DFT results

HfTiRe in Imma / DFT-r2SCAN / calculated electronic band gap: 0.00 eV
Ag8ZnAl7O16 in P-3m1 / r²SCANh / calculated electronic band gap: 0.00 eV
ordered MgTe0.25S0.75 in Pm-3m / DFT-HSE06 / calculated electronic band gap: 2.67 eV
Bi2TeS2 in R3m / DFT-r2SCAN / calculated electronic band gap: 1.11 eV
Y4BiSe2 in Cmcm / DFT-r2SCAN / calculated electronic band gap: 0.00 eV
YMoN3 in Pna2_1 / DFT-HSE06 / calculated electronic band gap: 2.09 eV
MgZrO3 (magnesium zirconium trioxide) in R3c / evGW0 / calculated electronic band gap: 7.61 eV
columbite-type nickel(II) metavanadate in Pbcn / r²SCAN+U / calculated electronic band gap: 2.14 eV
Bi2MgSnO6 in R3 / DFT-HSE06 / calculated electronic band gap: 4.25 eV
Fe2WO6 in P4_2/mnm / DFT-HSE06 / calculated electronic band gap: 3.21 eV
Na3AgSe2 in Ibam / DD-r²SCANH with spin-orbit coupling / calculated electronic band gap: 3.68 eV
La2MoO6 in I41/acd, no spin / r²SCAN+U / calculated electronic band gap: 3.08 eV [experiment: La2MoO6 (I41/acd): optical gap 3.65 eV (at an unstated temperature, by reflection spectroscopy, on a powder)]
C6H12O8·H2O in C2/c / DFT-HSE06 / calculated electronic band gap: 6.95 eV
SnGe2O6 in C2/c / an optimally tuned hybrid with spin-orbit coupling / calculated electronic band gap: 5.46 eV
Sr3MgGe2O8 in C2/c / DFT-HSE06 / calculated electronic band gap: 5.66 eV
CaGa2Si2O8 in C2/c / DFT-HSE06 / calculated electronic band gap: 5.80 eV
ZnGa2O4 in R-3 / evGW0 / calculated electronic band gap: 5.23 eV
Na2NbI6 in R-3 / r²SCAN+rVV10 / calculated electronic band gap: 0.16 eV
MgSn(BO3)2 in R-3 / DD-RSH-CAM with spin-orbit coupling / calculated electronic band gap: 7.85 eV
Y3NTe3 in P2_1/c / DFT-HSE06 / calculated electronic band gap: 1.84 eV
Hf2(CN2)N2 in P-3m1 / DFT-HSE06 / calculated electronic band gap: 3.55 eV
La2ZrO5 in Pnma / DFT-HSE06 / calculated electronic band gap: 5.21 eV
CaPdBi2 in P4/nmm / DFT-r2SCAN / calculated electronic band gap: 0.00 eV
Ca7CrTa32O88 in C2 / DFT-HSE06 / calculated electronic band gap: 3.31 eV